DFT results

| formula | symmetry | system | functional | remark | result | lab value |
|---|---|---|---|---|---|---|
| lanthanum scandium oxide (LaSc3O6) | P3m1 | - | PBE | - | electron effective mass m* 1.20 m_0 | - |
| zinc-blende gallium(III) arsenide | F-43m | - | GFN1-xTB (tight binding) | - | volume 24.1 Å3/atom | volume = 22.59 Å³/atom (diffraction) |
| ordered AlP0.5As0.5 | R3m | pressurized to 6 GPa | PBEsol | - | volume change -6.387 % | - |
| gallium indium oxide (GaInO3) | R32 | uniaxial [0001] strain of +1.5% | r2SCAN | doubtful | harmonic average of the effective mass of holes over crystal directions 2.437 m_0 | - |
| Cd2S2SeZn | P3m1 | - | PBE0 | - | calculated E_gap 2.93 eV | - |
| ordered ZnSe0.5Te0.5 | P3m1 | biaxially strained by -1.5% in the (11-20) plane | Stillinger-Weber (force field) | - | volume 25.2 Å3/atom | - |
| ordered SnS1.5Se0.5 | - | two-dimensional crystal, uniaxial strain εxx = +1.5%, x ∥ shortest lattice vector | PBEsol | - | calculated E_gap 0.95 eV | - |
| ordered Ga0.75Al0.25P | Amm2 | biaxially strained by -1.5% in the (001) plane | GW (G₀W₀@PBE) | - | calculated smallest valence-to-conduction band gap at the same k-point 2.209 eV | - |
| ZnSc2O4 | Fd-3m | -2% biaxial strain in the (001) plane | rigid-ion Morse (force field) | - | strain energy 7.873 meV atom⁻¹; average of the two in-plane principal stresses (tension taken as positive) -5.460 GPa | - |
| alpha-LiFeO2-type lithium indium oxide | - | pressurized to 5 GPa | rSCAN | - | electron effective mass m* 0.33 m_0 | - |
| SnPbS2 | P4/mmm | - | MACE-MPA-0 (machine-learned potential) | - | volume 26.2 Å3/atom | - |
| ordered Cd0.75Hg0.25S0.25Te0.75 | Pmm2 | - | r2SCAN+SOC | doubtful: it includes the strain energy of another functional's geometry | ΔHf -0.49 eV atom⁻¹ | - |
| talmessite (As2Ca2H4MgO10) | - | - | LDA | - | calculated E_gap 3.80 eV | - |
| Si3GeSn2 | I-4m2 | - | GW (G₀W₀@PBE) | - | calculated smallest valence-to-conduction band gap at the same k-point 0.770 eV | - |
| sodium copper gallium sulfide (NaCuGaS3) | Imm2 | - | PBEsol+D3(BJ) | doubtful: it includes the strain energy of another functional's geometry | ΔHf -0.43 eV atom⁻¹ | - |
| MgCl2 | - | sheet | HSEsol | - | ionization potential 9.23 eV | - |
| pyrite-type palladium diselenide | - | - | MACE-MPA-0 (machine-learned potential) | - | arithmetic mean of the Voigt and Reuss shear moduli 24.99 GPa; modulus of elasticity (Hill average) 66.87 GPa; elastic modulus C11 100.7 GPa; elastic modulus C12 52.70 GPa; elastic modulus C44 25.67 GPa; Poisson's ratio (Hill) 0.338 | - |
| beta-LiAl | Fd-3m | - | optB86b-vdW | - | volume 16.0 Å3/atom | - |
| stannite Cu2HgSe4Sn | I-42m | [001] axis strained by +4.5%, remaining dimensions unchanged | r2SCAN | - | calculated E_gap 0.00 eV | unstrained Cu2HgSe4Sn (stannite, I-42m): band gap = 0.17 eV (300 K, direct) |
| CoFeGeO4 | Pnma | - | PBE+U | - | largest atomic spin magnetic moment 3.750 μ_B | - |
| S2Se2TaW | P-6m2 | +3% biaxial (0001) strain at constant perpendicular cell length | r2SCAN+D3(BJ) | - | electronic density of states near the Fermi level (within about 0.2 eV) 0.432 states/eV per atom; strain energy 27.46 meV atom⁻¹; average of the two in-plane principal stresses (tension taken as positive) 6.987 GPa | - |
| NbWS4 | - | sheet, +0.8% biaxial strain in its plane | MACE-MPA-0 (machine-learned potential) | - | lowest optical phonon frequency at Γ (imaginary shown as negative) 100.0 cm⁻¹ | - |
| intermetallic TaFe3 | Fm-3m | - | PBE | - | total magnetic moment per atom 1.26 μ_B/atom | - |
| ordered AlSe0.75S0.25 | - | two-dimensional crystal | HSE06@PBE | - | ionization potential 6.32 eV | - |
| Li6ZnO4 | P42/nmc | - | PET-OMAD-S (machine-learned potential) | - | volume 8.9 Å3/atom | - |
| intermetallic WPb2 | P6_222 | - | r2SCAN | - | electronic density of states near the Fermi level (within about 0.2 eV) 0.577 states/eV per atom | - |
| intermetallic TiIn | P4/mmm | keeping the TiAl lattice | PBEsol | - | electronic density of states near the Fermi level (within about 0.2 eV) 0.711 states/eV per atom; average band velocity magnitude at EF 3.899 10⁵ m/s | - |
| vanadium tungsten oxide (VWO5) | Pmn2_1 | biaxially strained by +2.4% in the (001) plane | HSE06 | - | calculated E_gap 1.96 eV | - |
| ordered Hf0.5Zr0.5Se2 | - | two-dimensional crystal | PBEsol | - | electron affinity χ 5.16 eV | - |
| PtSeS | P3m1 | +3% biaxial strain in the (0001) plane, other dimensions held | LDA | doubtful: the gap is so narrow that the bands may be crossed or inverted | calculated E_gap 0.08 eV | - |
| TaZrC2 | P4/mmm | - | LDA | - | electronic density of states near the Fermi level (within about 0.2 eV) 0.281 states/eV per atom; average band velocity magnitude at EF 7.407 10⁵ m/s | - |
| L12 Mg3In | Pm-3m | - | PBE | - | bulk modulus 39 GPa | - |